Simulation summary

Compound & Symmetry & Method & Result & expt. \\
\hline
orthorhombic Mg2Cu3Ga4 intermetallic & Fmmm, no. 69 & r2SCAN meta-GGA & spectral width of the hyperbolic regime 0.00 eV; ⟨ε_2^inter⟩ (800–2500 nm) 54 & - \\
tetragonal chromium rhodium germanide (Cr3Rh4Ge) & I4/mmm, no. 139 & r2SCAN meta-GGA & shear modulus μ 98.9 GPa; Young's modulus 254 GPa; Poisson coefficient 0.29; mass per unit volume 9.74 g/cm3; bulk modulus 197 GPa; A^U 0.96 & - \\
Sc2NbCo5Si2 & P4/mbm & r2SCAN meta-GGA & electric field gradient V_zz at Sc -1.68 ×10²¹ V/m²; (V_xx − V_yy)/V_zz at the Sc site 0.59; magnitude of C_Q(Sc) 8.93 MHz; highest ν_NQR(Sc) 1.84 MHz; electric field gradient V_zz at Nb -5.51 ×10²¹ V/m²; (V_xx − V_yy)/V_zz at the Nb site 0.00 & - \\
monoclinic C8H10Br2 & C2/c, no. 15 & r²SCAN+rVV10 & volume per atom 10.3 Å3/atom & volume = 11.16 Å³/atom (298 K, diffraction) \\
triclinic Cl6CuRbSb & P1, no. 1 & r²SCAN+rVV10 shifted to the HSE06 gap & RI at 589 nm (27° from the c axis) 1.89; refractive index at 589 nm for light polarized at 44° to b 2.02; real part of the refractive index at 589 nm with the electric field 17° off the a axis 2.10 & - \\
orthorhombic Au2Sn intermetallic & Pnma, no. 62 & r2SCAN meta-GGA & reflectance at 450 nm 75 %; reflectance at 550 nm 78 %; reflectance at 633 nm 78 %; reflectance at 650 nm 78 % & - \\
monoclinic CdO7P2Rb2 & P21/c, no. 14 & r2SCAN meta-GGA & P–O nearest-neighbor distance 1.50 Å; Cd–O nearest-neighbor distance 2.18 Å; Rb–O nearest-neighbor distance 2.75 Å & - \\
monoclinic titanium aluminum silicide (Ti20Al3Si9) & Pm, no. 6 & r2SCAN meta-GGA & formation energy from the elements -0.67 eV/atom & - \\